Al2PN (P4/mmm) | DFT-r2SCAN | cell volume per atom 12 Å^3/atom
ScGe3 (Cmcm), neutral Ge vacancy (site 3 of 3), 32-atom cell | r²SCAN+D3(BJ) | DOS near EF (about ±0.4 eV) 0.352 states/eV per atom
PdCu3, (100) film, about 7 Å thick, with Zn for the outermost Cu | DFT-r2SCAN | workfunction 4.5 eV
C4NbTi2W (No. 166), neutral vacant tungsten site (Va_W), 32 atoms per supercell | rev-vdW-DF2 | DOS near EF (about ±0.4 eV) 0.298 states/eV per atom
Ga7Pt2Sc (No. 139) | DFT-PBEsol | DOS near EF (about ±0.4 eV) 0.276 states/eV per atom
LaIrAl3, (100) film, about 9 Å thick, with Ge for the outermost Al | HISS+SOC | workfunction 4.1 eV
CaIrO3-type sodium zinc fluoride, neutral interstitial hydrogen (H_i), 30 atoms per supercell | AM05 (remark: doubtful) | M_tot per cell 0.226 μB | maximum local spin moment 0.046 μB
Rh6Si4Y (No. 187), palladium dopant on a rhodium site (Pd_Rh) (4-fold site), 1-in-18 replacement | optB88-vdW (remark: doubtful: it includes the strain energy of another functional's geometry) | substitution energy 0.1 eV
OZr2 (No. 58) | DFT-PBEsol | DOS near EF (about ±0.4 eV) 0.504 states/eV per atom | G_VRH 101.0 GPa | Young's modulus E in the Hill approximation 252.8 GPa | Poisson's ratio νH in the Hill approximation 0.251 | speed of sound (longitudinal, polycrystalline) 6.536 km/s | isotropic aggregate VS 3.768 km/s
MoPt3(100) surface (No. 139), film thickness 5.8 Å | DFT-r2SCAN | DOS near EF (about ±0.2 eV) 1.094 states/eV per atom
HS2V (No. 160) | r²SCAN+rVV10 | median optical transition energy 3.806 eV
Fe2Co (Fmmm), (001) surface, 17.8 Å film | DFT-r2SCAN | net spin moment 2.4 μB per atom
Pb7S4Se3 (No. 1), arsenic dopant on a selenium site (As_Se) (site 2 of 3), 1-in-6 replacement | DFT-r2SCAN (remark: doubtful) | substitution energy 1.7 eV
Se6Sn2Ta, two-dimensional crystal | DFT-r2SCAN | lattice constant a 3.713 Å | b lattice parameter 20.28 Å | thickness t measured between outermost atomic centres 3.225 Å
Cr2MnO8, two-dimensional crystal | SCAN+rVV10 | E_vac − E_CBM 7.2 eV
zircon-type scandium vanadate, lead dopant on a scandium site (Pb_Sc), 1-in-6 replacement | DFT (LDA) (remark: doubtful) | calculated widest DOS gap near the Fermi level EF 1.087 eV; vs experimental value: undoped ScVO4 (I41/amd): optical gap 3.49 eV (77 K, lowest band of the luminescence excitation spectrum)
PtSnSe (Pca21) | DFT-PBEsol (remark: doubtful: the gap is so narrow that the bands may be inverted) | average electron effective mass 0.15 m0
CaClCs2I3 (No. 71) | SevenNet-l3i5 (machine-learned potential) | cell volume per atom 48 Å^3/atom
Hg2Se2Te5Zn5 (No. 1), neutral vacant mercury site (Va_Hg) (next to 1 Se and 3 Te), 28 atoms per supercell | DFT-r2SCAN | average outward displacement of the defect's nearest neighbors -0.309 Å | largest atomic shift in the host crystal 0.420 Å
rock salt zirconium mononitride, lithium dopant on a zirconium site (Li_Zr), doped with 6.25% lithium | mBEEF | DOS near EF (about ±0.4 eV) 0.311 states/eV per atom
AsBa2 (No. 62), tin dopant on an arsenic site (Sn_As), 1-in-8 replacement | r²SCAN+SOC | DOS near EF (about ±0.4 eV) 0.700 states/eV per atom
Al5CoNi2Ru2 (No. 123), iron dopant on a ruthenium site (Fe_Ru), 1-in-8 replacement | GAM | DOS near EF (about ±0.4 eV) 0.503 states/eV per atom | DOS spin polarization near EF -9.59 % | M_tot per cell 4.961 μB | maximum local spin moment 2.563 μB
Co2La3Ni4 (No. 12) | DFT-HSE06 | DOS near EF (about ±0.2 eV) 0.337 states/eV per atom
Au3BaSi (No. 12), neutral silicon-on-gold antisite (Si_Au) (8-fold site), 30 atoms per supercell | DFT-HSE06 | DOS near EF (about ±0.4 eV) 0.325 states/eV per atom
Pd2ScY(110) surface (No. 225), film thickness 4.8 Å | DFT-HSE06 | calculated band gap Eg 0.0 eV
Br4Cl2ReTl2(110) surface (No. 12), film thickness 23.0 Å | HISS (remark: not the ground state) | net spin moment 0.3 μB per atom
BiCsN(010) surface (No. 12), film thickness 8.1 Å | HSE12s+SOC | workfunction 2.2 eV
Cu6O8Y (No. 225) | r²SCAN+D3(BJ) | DOS near EF (about ±0.4 eV) 0.432 states/eV per atom
OSr2Te(110) surface (No. 63), film thickness 12.2 Å | TASK | VBM depth below vacuum 4.4 eV
CoHf6Pd2(010) surface (No. 38), film thickness 20.6 Å | DFT-r2SCAN | DOS near EF (about ±0.2 eV) 0.932 states/eV per atom
AuCuZr(11-20) surface (No. 187), film thickness 8.9 Å | DFT-r2SCAN | surface energy per unit area 1.9 J/m2
GeNi2Pt4Si2 (No. 6), arsenic dopant on a silicon site (As_Si) (site 2 of 2), 1-in-8 replacement | DFT-r2SCAN | substitution energy 1.6 eV